Computed values

With hybrid DFT (HSE06), we obtain for In4 P4 Se1 Zn1 (space group R3m) (+1.6% (0001) biaxial strain) (remark: doubtful: the k-mesh, or the interpolation on it, may be too coarse) a calculated bandgap energy of 1.29 eV.

With BLYP, we obtain for the cesium ruthenium fluoride Cs₂RuF₆ (space group P-3m1) a formation enthalpy of -2.60 eV per atom.

With GFN1-xTB (tight binding), we obtain for carborundum (SiC) (space group P-3m1) (remark: without LO-TO splitting) a top zone-centre optical mode of 847 cm⁻¹. As measured, SiC (3-layer polytype, F-43m) has a highest zone-centre phonon of 795 cm⁻¹ (Raman).

With MACE-MPA-0 (machine-learned potential), we obtain for the Rh-Co-Ni compound RhCo₃Ni₂ (space group Amm2) (-2.4% (001) biaxial strain) an atomic volume of 11.3 Å³/atom.

With HSE12, we obtain for beta-acetonitrile (ethanenitrile) (pressurized to 2 GPa) a m_e* of 1.01 m_0.

With DFT-PBEsol, we obtain for Ga2AlAs2Sb (space group P3m1) (remark: without LO-TO splitting) a top zone-centre optical mode of 369 cm⁻¹.

Calculations on Mn2Ni3 (space group R-3m) (-3.6% biaxial strain in the (10-10) plane) with SOGGA11 (remark: doubtful) yield an electronic density of states near the Fermi level (within about 0.2 eV) of 1.694 states/eV per atom and a highest spin magnetic moment among all atomic sites of 0.341 μ_B.

Calculations on the Pt-Co-Ni-Al compound PtCoNi₂Al₄ (space group Amm2) with hybrid DFT (HSE06) yield a calculated bandgap energy of 0.00 eV.

With r2SCAN+rVV10, we obtain for the yttrium nickel zinc germanide Y₂Ni₃ZnGe₄ (space group P-4m2) an electronic density of states near the Fermi level (within about 0.2 eV) of 0.343 states/eV per atom.

With vdW-DF-cx, we obtain for Cd4SSe2Te (space group Amm2) an atomic volume of 28.7 Å³/atom.

With DFT (LDA), we obtain for indium sesquitelluride (In₂Te₃) (space group I4₁md) (remark: doubtful) a m_e* of 0.37 m_0. In the lab, In2Te3 (α, cubic, F-43m) shows an electron mass of 0.7 m_e.

Calculations on the Pt-Cu-Sn compound Pt₄Cu₃Sn (space group I4/mmm) with r2SCAN+rVV10 yield a formation enthalpy of -0.31 eV per atom.